First-principles data

According to r2SCAN+U+rVV10, triclinic Cl5 Co1 Cu1 Tl1 (P1) has a volume of 24.5 Å³/atom.
According to r²SCAN, HfZr3In2C2 (P3m1) has a volume of 18.2 Å³/atom.
According to r²SCAN, ZrTl (P4/mmm) has a volume of 22.5 Å³/atom.
At the r²SCAN level, tetragonal Ca2 P2 Rh5 Zn1 (P4/mbm) shows a volume of 15.6 Å³/atom.
According to r²SCAN, trigonal Ca2 Cs3 F9 K1 (P-3m1) has a volume of 20.2 Å³/atom.
According to r2SCAN+rVV10, triclinic C15H10F2O (P-1) has a volume of 9.6 Å³/atom.
At the r2SCAN+rVV10 level, LiBiHg2S4 (I-42m) shows a volume of 25.6 Å³/atom.
According to r²SCAN, monoclinic Ga1 Mg2 Pd2 (C2/c) has a volume of 17.2 Å³/atom.
At the r2SCAN+U level, cubic Ac2 O7 U2 (Fd-3m) shows a volume of 17.0 Å³/atom.
At the r2SCAN+rVV10 level, monoclinic Ce1 Cs1 Cu1 I6 (C2) shows a volume of 45.3 Å³/atom.
According to r²SCAN, cubic Rh1 Ru1 Ta1 Zn1 (F-43m) has a volume of 14.5 Å³/atom.
At the r²SCAN level, tetragonal Co1 Mo1 Nb2 (P4/mmm) shows a volume of 15.7 Å³/atom.
According to r²SCAN, monoclinic Mn1 Ni2 Pt8 (C2/m) has a volume of 14.5 Å³/atom.
At the r2SCAN+U level, AgCoF4 (P21/c) shows a volume of 12.6 Å³/atom.
According to r²SCAN, orthorhombic B1 Ni1 Rh2 (Pnma) has a volume of 11.4 Å³/atom.
According to r²SCAN, monoclinic Ba7 Pd5 (C2/m) has a volume of 36.8 Å³/atom.
At the r2SCAN+rVV10 level, monoclinic Cu1 Hg1 I6 U1 (C2) shows a volume of 37.5 Å³/atom.
According to r²SCAN, triclinic Cl5 La3 O10 Te4 (P-1) has a volume of 19.7 Å³/atom.
According to r²SCAN, Ti5PtSb2 (I4/mcm) has a volume of 17.9 Å³/atom.
At the r²SCAN level, tetragonal Ga2 Hf1 Sc1 (P4/mmm) shows a volume of 18.3 Å³/atom.
According to r2SCAN+rVV10, (HBr)(Br2) (P-1) has a volume of 26.3 Å³/atom.
According to r²SCAN, tetragonal Al2 Fe2 Ir1 Ru1 Ti2 (P-4m2) has a volume of 13.2 Å³/atom.
When Al (Fm-3m) is measured, the volume is 16.60 Å³/atom (diffraction). According to r²SCAN, cubic Al (Pm-3n) has a volume of 16.3 Å³/atom.
According to r²SCAN, In3O2F5 (Pnma) has a volume of 11.7 Å³/atom.